First-principles data

MnFe2Ni9 (P-3m1)
functional: PET-OMat-S (machine-learned potential)
elastic constant C44: 81.21 GPa

SnGe2SeTe2 (P-3m1)
functional: PET-OMat-S (machine-learned potential)
elastic constant C44: 43.45 GPa
Poisson's ratio (Hill average): 0.258
longitudinal speed of sound in a polycrystal: 3.656 km/s
transverse speed of sound in a polycrystal: 2.089 km/s
elastic Debye temperature: 229.4 K

Ba2TiPbO6 (P4/mmm)
functional: MACE-MPA-0 (machine-learned potential)
elastic constant C44: 66.12 GPa

CsCl-type CdAg
functional: DFT (LDA)
elastic constant C44: 63.65 GPa
Poisson's ratio (Hill average): 0.409

MgZn5S5Te (P3m1)
functional: MACE-MPA-0 (machine-learned potential)
elastic constant C44: 12.80 GPa
Poisson's ratio (Hill average): 0.345
longitudinal speed of sound in a polycrystal: 4.548 km/s
transverse speed of sound in a polycrystal: 2.213 km/s
elastic Debye temperature: 264.0 K

Mn2Ni4HgSi (R-3m)
functional: SevenNet-l3i5 (machine-learned potential)
elastic constant C44: 22.78 GPa

zinc-blende TaC
functional: DFT-r2SCAN
elastic constant C44: 97.20 GPa
Poisson's ratio (Hill average): 0.329
longitudinal speed of sound in a polycrystal: 5.602 km/s
transverse speed of sound in a polycrystal: 2.830 km/s
elastic Debye temperature: 392.2 K
expt.: TaC (Fm-3m): Poisson's ratio = 0.24 (experiment of Brown et al. 1966); TaC (phase not stated): Debye temperature = 489 K (powder, 7 to 273 K, bulk particles about 300 nm in size, X-ray diffraction)

Cd3S2Te (I-4m2)
functional: PET-OMAD-S (machine-learned potential)
elastic constant C44: 18.86 GPa
Poisson's ratio (Hill average): 0.373
longitudinal speed of sound in a polycrystal: 3.682 km/s
transverse speed of sound in a polycrystal: 1.655 km/s
elastic Debye temperature: 183.8 K

4H-Ge (P63/mmc)
functional: vdW-DF-cx
elastic constant C44: 33.72 GPa
Poisson's ratio (Hill average): 0.237
Vickers hardness (empirical estimate): 6.092 GPa
longitudinal speed of sound in a polycrystal: 4.813 km/s
transverse speed of sound in a polycrystal: 2.824 km/s
elastic Debye temperature: 323.8 K
expt.: Ge (Fd-3m): Poisson's ratio = 0.26 (296 K), longitudinal speed of sound = 5.41 km/s; Ge (cubic, Fd-3m): transverse speed of sound = 3.2 km/s; Ge (diamond structure, Fd-3m): Debye temperature = 370 K (approximate value); Ge (diamond, Fd-3m): Vickers hardness = 780 kgf/mm², or 7.65 GPa

Al2InGaS6 (R3)
functional: MACE-MPA-0 (machine-learned potential)
elastic constant C44: 26.30 GPa
Poisson's ratio (Hill average): 0.328
longitudinal speed of sound in a polycrystal: 5.894 km/s
transverse speed of sound in a polycrystal: 2.982 km/s
elastic Debye temperature: 373.1 K

Be2TiGeO6 (R3)
functional: MACE-MPA-0 (machine-learned potential)
elastic constant C44: 5.91 GPa

HfZr4C2O3 (R-3m)
functional: SevenNet-0 (machine-learned potential)
elastic constant C44: 29.13 GPa
Poisson's ratio (Hill average): 0.398
longitudinal speed of sound in a polycrystal: 5.633 km/s
transverse speed of sound in a polycrystal: 2.317 km/s
elastic Debye temperature: 335.0 K